formula & symmetry & case & functional & remark & result & measured \\
\hline
trigonal CdHgTe2 & #156 & -0.5% uniaxial strain along [11-20] & PET-OMAD-S (machine-learned potential) & - & frequency of the lowest Γ-point optical mode (negative values denote imaginary frequencies) 19.18 1/cm & - \\
Si5C4Ge & R3m & - & LDA & doubtful & D(E) averaged from about 0.2 eV below to about 0.2 eV above E_F 0.127 states/eV per atom & - \\
orthorhombic TiW3 & #40 & - & LDA (VWN) & - & calculated energy band gap 0.00 eV & - \\
Bi5S9Sb & - & atomically thin sheet, +3% biaxial strain in its plane & PBEsol & - & strain energy 13.09 meV per atom; average in-plane stress σ_2D (+ tensile, − compressive) 2.450 N/m & - \\
orthorhombic CoFeNiPt & #47 & - & PBE & - & magnetic moment per atom 1.42 μ_B/atom & Fe0.25Co0.25Ni0.25Pt0.25 (alloy, Fm-3m): saturation moment per atom 1.456 μB (50 K, isothermal magnetization curve) \\
hexagonal cadmium(II) sulfide & - & - & r2SCAN & - & C33 92.69 GPa; C44 14.90 GPa; Poisson's ratio ν_H in the Hill approximation 0.371; longitudinal wave speed c_L in a polycrystal 4.205 km s⁻¹; aggregate shear-wave velocity V_S 1.902 km s⁻¹; Debye temperature from elastic constants 216.9 K & C33 93.6 GPa (hexagonal, single crystal, constant electric field), C44 15.04 GPa (wurtzite), Poisson's ratio 0.38 (hexagonal, polycrystal, 293 K), longitudinal speed of sound 4.5 km/s (300 K), transverse speed of sound 1800 m/s (hexagonal, point group 6mm, single crystal, shear mode), Debye temperature 219 K \\
monoclinic PdS6Sb2 & #12 & - & rev-vdW-DF2 & - & D(E) averaged from about 0.2 eV below to about 0.2 eV above E_F 0.299 states/eV per atom & - \\
B-tantalum(V) oxide & - & -1.2% biaxial strain in the (001) plane & r2SCAN & - & strain energy 3.506 meV per atom; direction-averaged in-plane stress σ_ip (positive for tension) -3.623 GPa & - \\
zinc-blende GeSi & #216 & -1.5% biaxial strain in the (001) plane & PBE0@PBE & - & calculated minimum direct energy gap 3.321 eV & - \\
trigonal H2Mg4O5 & #164 & - & PBE+D3(BJ) & - & calculated energy band gap 4.44 eV & - \\
BaCaTi2O6 & P4/mmm & +3% biaxial strain in the (110) plane & PBE & - & cell volume per atom 12.9 Å³/atom & - \\
ZnCl2 & Pna21 & - & r²SCAN+D3(BJ) & - & calculated energy band gap 4.59 eV & - \\